| crystal | symmetry | case | observed | method | remark | computed minimum direct band gap [eV] |
|---|---|---|---|---|---|---|
| BaSrZr2O6 | P4/mmm | - | - | HSE06@PBE | - | 5.391 |
| V₂Se₈I | I422 | -1.5% strain applied along the [110] axis | - | PBE | doubtful: the gap is so narrow that the bands may be crossed or inverted | 0.081 |
| SiGe | R-3m | - | - | HSE06@PBE | - | 1.585 |
| ZnCdSSe | Pm | +2% uniaxial strain along [010], other dimensions held | Cd0.5Zn0.5S0.5Se0.5 (wurtzite, P63mc): band gap 2.45 eV (film, 300 K, optical transmission) | HSE06@PBE | - | 1.818 |
| GeBi₂Sb₂Te₇ | P3m1 | - | - | LDA | - | 0.204 |
| zinc-blende CuCl | F-43m | +1% strain applied along the [001] axis | unstrained CuCl (F-43m): band gap 3.5 eV (direct) | GW (G0W0 from PBE) | - | 1.682 |
| HfZrSe4 | P-4m2 | - | - | GW (G0W0 from PBE) | - | 0.838 |
| ZrO2 | Pca21 | -3% uniaxial strain along [010] | unstrained ZrO2 (monoclinic, P21/c): smallest direct gap 5.3 eV (electron energy loss spectroscopy) | PBE | - | 3.852 |
| AlB3N4 | Imm2 | at 6 GPa | - | PBE+D3(BJ) | - | 2.989 |
| PbAl₂ZrO₆ | P4/mmm | - | - | PBE | - | 2.671 |
| 1T-HfS₂ | P-3m1 | - | - | HSE06 | doubtful: differences from other cells or methods may come from unequal k-meshes, smearings or other settings | 2.763 |
| InAlPSb | Pmm2 | +1.2% strain applied along the [001] axis | - | GW (G0W0 from PBE) | - | 0.624 |
| GeSn₂N₄ | I-42d | at 16 GPa | - | PBE | - | 1.465 |
| Sc₇InN₈ | C2/m | +2.25% strain applied along the [010] axis | - | PBE | - | 0.442 |
| Al3As2Sb | Imm2 | - | - | HSE06 | - | 1.863 |
| In₂Sc₄BN₇ | Imm2 | - | - | SCAN | - | 0.722 |
| Rb₂SeCl₃I₃ | R3m | - | - | HSE06@PBE | - | 2.308 |
| Pb2CdS2Se | P3m1 | - | - | LAK | - | 1.452 |
| MgS | Fm-3m | on the lattice of MgSe | - | HSE06 | - | 3.730 |
| β-GeTe | - | - | - | PBE0 | - | 1.143 |
| Al₄TeSe₂S | - | freestanding sheet | - | GLLB-SC | - | 2.770 |
| AgAlSeS | I2₁2₁2₁ | (001) biaxial strain, ε = -3% | - | HSE06 | - | 2.746 |
| AlTaO₄ | I4₁/amd | - | - | HSE06@PBE | - | 5.993 |
| Hf₂S₃Se | P3m1 | - | - | optB88-vdW | - | 1.383 |